DFT results

r2SCAN run on Na3Pt13B2 [P6/mmm, No. 191] finished: calculated band gap E_g = 0.00 eV
r2SCAN+rVV10 fit to orders, Monte Carlo run on alpha-manganese(II) telluride, transition: Néel finished: Néel point from a spin-model fit to magnetic orders = 411 K [lab value: Néel temperature = 307 K (NiAs (B8_1) type, from susceptibility maximum, resistivity and specific heat anomalies)]
r2SCAN run on Ac2Ti2O7 [Cmc21] finished: net magnetic moment μ = 0.00 μB/atom
r2SCAN0 run on InPS4 [I-4, No. 82] finished: average volume per atom = 24.7 Å3/atom [lab value: volume = 23.87 Å³/atom (diffraction)]
r2SCANh run on perovskite yttrium scandate finished: calculated band gap E_g = 6.04 eV [lab value: YScO3 (phase not stated): band gap = 5.8 eV (film, co-sputtered on Ge)]
r2SCAN run on NaBaN [P4/mmm, No. 123] finished: calculated band gap E_g = 0.00 eV
PBE run on Cs3Ac2Cl9 [R3m] finished: calculated band gap E_g = 4.77 eV
r2SCAN+D4 run on NH4PCl4 [C2/m] finished: ΔE_f = -0.73 eV/atom
r2SCAN+rVV10 run on Cd2PoTe [I-42d, No. 122] finished: ΔE_f = -0.41 eV/atom
r2SCAN run on MgPt(CN)2 [R-3m] finished: ΔE_f = -0.25 eV/atom
r2SCAN run on CsPdF3 [P6_3/mmc, No. 194] (remark: the magnetic order is undecided) finished: maximum atomic magnetic moment μ_max = 1.38 μ_B, J_s = 0.00 T, energy gain of the FM state over the most stable alternative spin configuration = -0.3 meV per magnetic atom
r2SCAN+U run on CrMoO3 [R3c, No. 161] finished: ΔE_f = -2.12 eV/atom
r2SCAN+U run on CoSbOF3 [C2/m, No. 12] finished: net magnetic moment μ = 0.00 μB/atom
r2SCAN run on Lu2Mo3O12 [I41/a] finished: net magnetic moment μ = 0.00 μB/atom
r2SCAN run on Mo3Se4S2 [Cmcm, No. 63] finished: ΔE_f = -0.83 eV/atom
r2SCAN run on NaCoAs [P4/nmm, No. 129] (remark: the magnetic order is undecided) finished: net magnetic moment μ = 0.00 μB/atom
HSE06 run on sodium diselenide [P6_3/mmc, No. 194] finished: ΔE_f = -0.93 eV/atom [lab value: formation enthalpy = -193.9 kJ/mol, or -1.005 eV/atom (reaction calorimetry in liquid ammonia)]
PBEsol run on NbV2N [C2221] finished: ΔE_f = -0.82 eV/atom
r2SCAN run on CuNi6O8 [Immm, No. 71] finished: density ρ = 6.39 g/cm^3, E_compound − E_competing phases = 18 meV/atom, cohesive energy (E_coh) = 4.71 eV/atom, total density of states (TDOS) at E_F = 0.11 per eV per atom
r2SCAN run on V2MnB2 [P4/mbm, No. 127] finished: ΔE_f = -0.69 eV/atom
r2SCAN run on Li2ZnSiO4 [Cmc21] finished: average volume per atom = 10.1 Å3/atom
PBE run on AgF4 [I4_1md, No. 109] finished: average volume per atom = 15.1 Å3/atom
r2SCAN+rVV10 run on MgInAlTe4 [I-4, No. 82] finished: density ρ = 4.80 g/cm^3, E_compound − E_competing phases = 9 meV/atom, cohesive energy (E_coh) = 3.24 eV/atom
r2SCAN+rVV10 run on ordered Sn0.5Ge0.5Te [Cm, No. 8] finished: density ρ = 6.27 g/cm^3, cohesive energy (E_coh) = 3.29 eV/atom